{"compound": "Mg2CdZn3O6", "space_group": "Cm", "method": "MACE-MPA-0 (machine-learned potential)", "bulk elastic modulus [GPa]": 112}
{"compound": "Ge3As4", "space_group": "P-43m", "method": "PBE+D3(BJ)", "bulk elastic modulus [GPa]": 54}
{"compound": "ordered Hf0.5Ti0.5Si2", "space_group": "P2/c", "method": "PET-OMAD-S (machine-learned potential)", "bulk elastic modulus [GPa]": 135}
{"compound": "Rb4B4Se5S7", "space_group": "P1", "method": "PET-MAD-S 1.6+D3(BJ) (machine-learned potential)", "bulk elastic modulus [GPa]": 22}
{"compound": "ordered In0.5Al0.5Te", "space_group": "P-6m2", "method": "PBE+D3(BJ)", "bulk elastic modulus [GPa]": 25}
{"compound": "AlF3 (aluminum fluoride)", "space_group": "R-3m", "method": "PET-MAD-S 1.6 (machine-learned potential)", "bulk elastic modulus [GPa]": 129, "measured": "AlF3 (R-3c): bulk modulus = 53.06 GPa (powder, 295 K, diamond-anvil X-ray diffraction)"}
{"compound": "Mg5Cd", "space_group": "C2/m", "method": "PET-OMAD-S (machine-learned potential)", "bulk elastic modulus [GPa]": 39}
{"compound": "Ag3NbS4", "space_group": "P-43m", "method": "PBEsol", "bulk elastic modulus [GPa]": 30}
{"compound": "Cs2PbCdBr5Cl", "space_group": "P4/mmm", "method": "PET-OMat-S (machine-learned potential)", "bulk elastic modulus [GPa]": 22}
{"compound": "ScSbSe2Te", "space_group": "R3m", "method": "MACE-MPA-0+D3(BJ) (machine-learned potential)", "bulk elastic modulus [GPa]": 40}
{"compound": "ordered ZnS0.75Te0.25", "space_group": "P3m1", "method": "PBEsol", "bulk elastic modulus [GPa]": 68}
{"compound": "HfZr2TiN2", "space_group": "Amm2", "method": "PBEsol", "bulk elastic modulus [GPa]": 197}